rhombohedral ScBi2AlO6 in #146 was studied in SevenNet-0 (machine-learned potential) (remark: without LO-TO splitting), where its highest Γ-point phonon frequency equals 670 1/cm. cubic zinc sulphide (uniaxially strained by -1% along [111]) was studied in PET-MAD-S 1.6 (machine-learned potential) (remark: without LO-TO splitting), where its highest Γ-point phonon frequency equals 281 1/cm. In experiments on unstrained ZnS (F-43m), the highest zone-centre phonon is 277 cm⁻¹ (Raman scattering at room temperature). Within DFT-PBE, tetragonal scandium orthophosphate in #82 (+2.4% isotropic strain within the (001) plane) (remark: without LO-TO splitting) is found to have a highest Γ-point phonon frequency of 1048 1/cm. trigonal Mo2S2SeTe in #156 (uniaxial ε_[0001] = +2%, ε⊥ = 0) was studied in PET-MAD-S 1.6+D3(BJ) (machine-learned potential) (remark: without LO-TO splitting), where its highest Γ-point phonon frequency equals 425 1/cm. ilmenite-type zinc metastannate was studied in DFT-PBEsol (remark: without LO-TO splitting), where its highest Γ-point phonon frequency equals 606 1/cm. Within PET-OMat-S (machine-learned potential), WMo in Cmmm (+1% biaxial strain in the (010) plane) (remark: without LO-TO splitting) is found to have a highest Γ-point phonon frequency of 234 1/cm. Ruddlesden-Popper barium orthostannate in #139 was studied in vdW-DF-C09 (remark: without LO-TO splitting), where its highest Γ-point phonon frequency equals 619 1/cm. Within DFT-PBE, K2CuBiBr6 in Fm-3m (remark: without LO-TO splitting) is found to have a highest Γ-point phonon frequency of 170 1/cm. monoclinic lanthanum disilicate in #11 (+1.5% isotropic strain within the (001) plane) was studied in DFT-PBEsol (remark: without LO-TO splitting), where its highest Γ-point phonon frequency equals 987 1/cm. Within PW91, wurtzite cuprous chloride in #186 (+1% isotropic strain within the (0001) plane) (remark: without LO-TO splitting) is found to have a highest Γ-point phonon frequency of 240 1/cm. Measurements on unstrained CuCl (F-43m) find a highest zone-centre phonon of 166 cm⁻¹ (4.2 K, inelastic neutron scattering). Within PET-OMat-S (machine-learned potential), rhombohedral LuTbTe2 in #166 (remark: without LO-TO splitting) is found to have a highest Γ-point phonon frequency of 147 1/cm. TiSnSe4 in Cmmm was studied in PET-OMat-S (machine-learned potential) (remark: without LO-TO splitting), where its highest Γ-point phonon frequency equals 246 1/cm. Within DFT-PBEsol, rhombohedral PbZnSeTe in #160 (remark: without LO-TO splitting) is found to have a highest Γ-point phonon frequency of 204 1/cm. Tl2MoO6 in P-31m was studied in DFT-PBEsol (remark: without LO-TO splitting), where its highest Γ-point phonon frequency equals 750 1/cm. B1 indium monoselenide was studied in DFT-PBEsol (remark: without LO-TO splitting), where its highest Γ-point phonon frequency equals 99 1/cm. When InSe (γ (3R), R3m) is measured, the highest zone-centre phonon is 225 cm⁻¹ (single crystal, A1 nonpolar mode, Raman scattering). Within DFT (LDA), trigonal HfSi7C8 in #156 (using the GeSi7C8 cell parameters) (remark: without LO-TO splitting) is found to have a highest Γ-point phonon frequency of 975 1/cm. Within DFT-r2SCAN, tetragonal Mg2CdZnO4 in #123 (remark: without LO-TO splitting) is found to have a highest Γ-point phonon frequency of 572 1/cm. trigonal B2NP in #156 was studied in DFT (LDA) (remark: without LO-TO splitting), where its highest Γ-point phonon frequency equals 979 1/cm. 4H-germanium (+3.38% shear deformation between [1-100] and [0001]) was studied in DFT-PBEsol (remark: without LO-TO splitting), where its highest Γ-point phonon frequency equals 290 1/cm. In the lab, Ge (Fd-3m) shows a highest zone-centre phonon of 300 cm⁻¹ (at room temperature, by Raman spectroscopy, on intrinsic Ge). orthorhombic Tl2Ag2SnS4 in #72 was studied in MACE-MPA-0 (machine-learned potential) (remark: without LO-TO splitting), where its highest Γ-point phonon frequency equals 317 1/cm. Within DFT-PBEsol, monoclinic Be3CdO4 in #6 (remark: without LO-TO splitting) is found to have a highest Γ-point phonon frequency of 902 1/cm. orthorhombic InAuO in #67 was studied in MACE-MPA-0 (machine-learned potential) (remark: without LO-TO splitting), where its highest Γ-point phonon frequency equals 543 1/cm. Within MACE-MPA-0 (machine-learned potential), trigonal germanium carbide in #156 (remark: without LO-TO splitting) is found to have a highest Γ-point phonon frequency of 693 1/cm. CuAu-ordered InGaSb2 was studied in DFT-PBE (remark: without LO-TO splitting), where its highest Γ-point phonon frequency equals 190 1/cm. orthorhombic barium monosilicide in #63 (at 1.5 GPa) was studied in SevenNet-l3i5 (machine-learned potential) (remark: without LO-TO splitting), where its highest Γ-point phonon frequency equals 272 1/cm. trigonal InAlSb2 in #156 (+2.4% isotropic strain within the (0001) plane) was studied in SevenNet-0 (machine-learned potential) (remark: without LO-TO splitting), where its highest Γ-point phonon frequency equals 262 1/cm. tetragonal InNiSb2 in #115 was studied in DFT-PBEsol (remark: without LO-TO splitting), where its highest Γ-point phonon frequency equals 276 1/cm. ZrO2 in P42/nmc (+2.4% biaxial strain in the (001) plane, other dimensions held) was studied in rigid-ion Morse (force field) (remark: doubtful; without LO-TO splitting), where its highest Γ-point phonon frequency equals 705 1/cm. Experiment gives unstrained ZrO2 (tetragonal, P42/nmc) a highest zone-centre phonon of 648 cm⁻¹ (powder, Raman spectroscopy). Within DFT-r2SCAN, hexagonal diamond (carbon) (remark: without LO-TO splitting) is found to have a highest Γ-point phonon frequency of 1329 1/cm. Experiment gives C (diamond, Fd-3m) a highest zone-centre phonon of 1332 cm⁻¹ (single crystal, Raman). trigonal WMoS3Te in #156 (-3% isotropic strain within the (0001) plane) was studied in PBE+D3(BJ) (remark: without LO-TO splitting), where its highest Γ-point phonon frequency equals 465 1/cm. orthorhombic GeSi3 in #31 (+0.75% isotropic strain within the (001) plane) was studied in GFN1-xTB (tight binding) (remark: without LO-TO splitting), where its highest Γ-point phonon frequency equals 434 1/cm. As measured, Si0.75Ge0.25 (diamond-type random alloy, Fd-3m) has a highest zone-centre phonon of 502 cm⁻¹ (film, 300 K, Raman scattering). trigonal TaTi3Se8 in #164 was studied in GFN1-xTB (tight binding) (remark: doubtful: it relaxed to a cell whose proportions differ from the given one's by over 8%; without LO-TO splitting), where its highest Γ-point phonon frequency equals 269 1/cm.